{"compound": "beta-H₂CdO₂", "system": "under biaxial strain of -0.8% in the (0001) plane", "method": "HSE06@PBE", "theoretical band gap [eV]": 3.3, "measured": "H2CdO2 (P-3m1): band gap 4.45 eV (nanostructure, 40 nm, optical absorption)"}